DFT results

InCrO3 in R-3 by r2SCAN+U (remark: the magnetic order is undecided) => maximum local moment m_max 2.47 Bohr magnetons, magnetisation μ0M 0.62 T, energy change from FM to the most stable non-FM ordering 0.5 meV per magnetic atom [expt.: InCrO3 (Pnma): ordered moment = 2.5 μB (for Cr, 1.5 K, neutron powder diffraction)]
ordered KScSe1.5S0.5 in Pm, No. 6 by perturbation theory for the dielectric response (r2SCAN) => ε∞ (polaron model input) 5.67